## VMn$_2$Rh$_3$Ge$_3$ (Ima2)
GGA-PBE results
largest spin moment on one atom: 3.580 μB

## yellow indium(III) iodide, +1.5% biaxial strain in the (001) plane
PET-MAD-S 1.6+D3(BJ) (machine-learned potential) results
volume: 43.6 Å³ per atom

## Ti$_3$MoAl$_8$ (Imm2)
MACE-MPA-0 (machine-learned potential) results
formation energy: -0.37 eV per atom

## AgAu$_2$In (F$\bar{4}$3m)
MACE-MPA-0 (machine-learned potential) results
elastic constant C11: 80.79 GPa
elastic constant C12: 98.13 GPa
elastic constant C44: 31.49 GPa

## Cs$_2$SnPbCl$_6$ (P4/mmm), +2% biaxial strain in the (001) plane
GGA-PBEsol results
strain normal to the (001) plane: -0.562 %

## corundum-type indium oxide (R$\bar{3}$c), -0.5% biaxial strain in the (10-10) plane
GGA-PBE results
lattice constant c: 14.69 Å
density: 6.982 g/cm³
mean distance to the nearest neighbour: 2.152 Å
shortest distance from In to its first shell of neighbours: 2.151 Å
longest distance from In to its first shell of neighbours: 2.293 Å
strain normal to the (10-10) plane: 0.461 %
measured: unstrained In2O3 (R-3c): a = 5.483, c = 14.493 Å (powder XRD); unstrained In2O3 (rhombohedral, R-3c): density 7.31 g/cm³

## T2-MgAl$_2$C$_2$, -1.2% biaxial strain in the (0001) plane
GGA-PBE results
volume: 11.4 Å³ per atom
measured: unstrained MgAl2C2 (P-3m1): volume 11.49 Å³/atom (298 K, diffraction)

## ordered ZrCoP$_{0.5}$Sb$_{0.5}$ (R3m)
PET-OMat-S (machine-learned potential) results
volume: 17.1 Å³ per atom

## MgPbBi$_2$ (P4/mmm)
PET-OMAD-S (machine-learned potential) results
volume: 28.2 Å³ per atom

## B$_2$NP (C2/m)
rev-vdW-DF2 results
lattice constant a: 14.40 Å
lattice constant b: 2.832 Å
lattice constant c: 5.047 Å
density: 2.267 g/cm³
mean distance to the nearest neighbour: 1.562 Å
β of the conventional cell: 108.5 °

## Hg2SSe (P3m1)
GGA-PBE results
bulk modulus: 46 GPa

## SnGeSi2O8 (C2), +2% uniaxial strain along [100], other dimensions held
GGA-PBE results
calculated band gap: 3.31 eV

## Al$_3$AsSb$_2$ (P3m1)
DFT-LDA results
remark: without LO-TO splitting
highest zone-center phonon: 362 cm⁻¹

## rutile-type iron(II) fluoride
HSE03 results
calculated band gap: 3.44 eV

## EuGa2Al2 (I4/mmm)
GGA-PBE results
largest spin moment on one atom: 6.552 μB

## ordered GaP$_{0.5}$As$_{0.5}$ (P3m1)
GGA-PBEsol results
lattice constant a: 3.909 Å
lattice constant c: 6.446 Å
density: 4.777 g/cm³
mean distance to the nearest neighbour: 2.381 Å
shortest distance from Ga to its first shell of neighbours: 2.363 Å
longest distance from Ga to its first shell of neighbours: 2.454 Å

## NbWS$_4$ (Cm)
GFN1-xTB (tight binding) results
lowest optical phonon at the zone centre (negative if imaginary): 108.8 cm⁻¹

## BiSbS$_3$ (R3m)
B3PW91 results
calculated band gap: 1.20 eV

## In2GeSiO7 (Cm), +1.5% biaxial strain in the (100) plane, other dimensions held
r2SCAN meta-GGA results
energy relative to the unstrained cell: 5.743 meV/atom
mean in-plane stress, positive in tension: 4.800 GPa

## ordered Ge$_{0.625}$Si$_{0.375}$ (P3m1), at 6 GPa
GGA-PBEsol results
lowest optical phonon at the zone centre (negative if imaginary): 44.17 cm⁻¹

## K$_2$LiAs (P6$_3$/mmc)
PET-MAD-S 1.6 (machine-learned potential) results
bulk modulus: 16 GPa

## MgZn$_2$O$_3$ (Cm), +2% biaxial strain in the (010) plane
WC results
calculated band gap: 1.16 eV
measured: MgZn2O3 (alloy, P63mc): band gap 3.99 eV (film, optical transmission)

## Sc$_2$Cr$_2$Fe$_2$O$_9$ (Pbam)
PBE+U results
largest spin moment on one atom: 4.240 μB

## CoCuIn$_2$ (P$\bar{6}$m2), at 3 GPa
PW91 results
density of states within about 0.2 eV of the Fermi level: 0.691 states/eV per atom

## SrTi$_2$HfO$_6$ (R32), at 6 GPa
SevenNet-0 (machine-learned potential) results
volume: 11.3 Å³ per atom

## ordered Mg$_{0.5}$Cd$_{0.5}$In$_2$O$_4$ (F$\bar{4}$3m)
GGA-PBE results
remark: doubtful
hole mass (harmonic mean over directions): 8.563 m_e

## WS2, sheet
DFT-LDA results
ionization energy: 5.93 eV

## PbZn$_3$S$_4$ (P3m1)
DFT-LDA results
hole mass (harmonic mean over directions): 0.534 m_e

## L10 NiCu, -0.5% uniaxial strain along [110]
GGA-PBEsol results
mean Fermi velocity: 2.847 10⁵ m/s
energy relative to the unstrained cell: 0.065 meV/atom
uniaxial stress, positive in tension: -0.501 GPa

## TiMoSi$_4$ (Amm2), +2.4% biaxial strain in the (100) plane
GGA-PBEsol results
longest distance from Mo to its first shell of neighbours: 2.995 Å
strain normal to the (100) plane: -2.170 %

## BiGe2SbS5, sheet
BLYP results
calculated smallest direct gap: 0.913 eV

## Bi$_2$VAsO$_8$ (I$\bar{4}$)
GW (G0W0 from PBE) results
calculated smallest direct gap: 3.876 eV